DFT results

GGA-PBE run on AsGe3Zr4 (Pm-3m, cubic) finished: theoretical band gap = 0.00 eV
r2SCAN meta-GGA run on Ca4LaSbTe4 (Cmcm, orthorhombic) finished: formation energy = -1.81 eV per atom
r2SCAN meta-GGA run on EuF6LaNa (P3, trigonal) (remark: the magnetic order is undecided) finished: magnetic moment = 0.78 μB per atom
r2SCAN meta-GGA run on Rb2Li2SnO4 (C2/m) finished: volume = 13.6 Å³ per atom
r2SCAN meta-GGA run on CuH4Ni2O10P2 (P21/c, monoclinic) finished: volume = 9.4 Å³ per atom
r2SCAN meta-GGA run on B4Lu3Ru11 (P6/mmm, hexagonal) finished: theoretical band gap = 0.00 eV
r2SCAN meta-GGA run on FeN2W (P63/mmc, hexagonal) finished: bulk modulus = 296 GPa
r2SCAN+U run on Fe5NaO11W (P63mc, hexagonal) finished: volume = 11.3 Å³ per atom
r2SCAN+U run on F4Fe2O (P2/m, monoclinic) finished: volume = 13.4 Å³ per atom
r2SCAN meta-GGA run on Au5Rb (P6/mmm, hexagonal) finished: density = 13.50 g/cm³, states at Fermi level = 0.20 per eV per atom
r2SCAN meta-GGA run on BBeFeMn (Pmn21, orthorhombic) finished: magnetic moment = 1.02 μB per atom
r2SCAN+rVV10 run on CsRb2YBr6 (Pc) finished: volume = 39.2 Å³ per atom
r2SCAN meta-GGA run on sodium peroxide (P-62m, hexagonal) finished: shear modulus = 35.1 GPa, Young's modulus = 87 GPa
r2SCAN meta-GGA run on ZnZr (Pm-3m, cubic), (110) surface plane finished: work function = 4.09 eV
HSE06 hybrid DFT run on As2Mg2Sr (I4/mmm, tetragonal) finished: theoretical band gap = 1.03 eV
r2SCAN meta-GGA run on calcium iodate (C2/c, monoclinic) finished: volume = 16.2 Å³ per atom; vs measured: Ca(IO3)2 (P21/c): volume = 15.66 Å³/atom (diffraction)
r2SCAN meta-GGA run on B2TaW (P63/mmc, hexagonal) finished: magnetic moment = 0.00 μB per atom
r2SCAN meta-GGA run on LaRh4Te (P-6m2, hexagonal) finished: density = 9.96 g/cm³, energy above competing phases = 175 meV/atom, cohesive energy = 5.13 eV/atom, states at Fermi level = 1.21 per eV per atom
PBEsol, harmonic run on Na2S (P-62m) finished: lowest optical phonon at Γ (negative if imaginary) by PBEsol = 71 cm⁻¹, highest phonon at Γ without the LO shift by PBEsol = 251 cm⁻¹, lowest phonon among the waves that double the cell (negative if imaginary) by PBEsol = 65 cm⁻¹, most imaginary phonon (negative, or 0 if there is none) by PBEsol = 0 cm⁻¹, top of the phonon spectrum by PBEsol = 293 cm⁻¹, mean phonon frequency by PBEsol = 162 cm⁻¹
r2SCAN meta-GGA run on strontium metavanadate (C2/m, monoclinic), no spin finished: density = 3.66 g/cm³, cohesive energy = 5.94 eV/atom
r2SCAN+rVV10 run on AsBa2Sb3Zn2 (P4mm, tetragonal) finished: theoretical band gap = 0.00 eV
r2SCAN+rVV10 run on InScSe4Tl2 (I-42m, tetragonal) finished: volume = 27.7 Å³ per atom
PBEsol+DMFT at 600 K, paramagnetic run on MnTiSe2 (P-3m1), double counting: following, kelvin: 600 finished: paramagnet's largest lasting local moment along one axis by DMFT = 4.7 μB, largest instantaneous local moment along one axis by DMFT = 4.76 μB
r2SCAN+rVV10 run on CsKPt3Se4 (Cmme) finished: density = 7.36 g/cm³, energy above competing phases = 24 meV/atom, cohesive energy = 4.20 eV/atom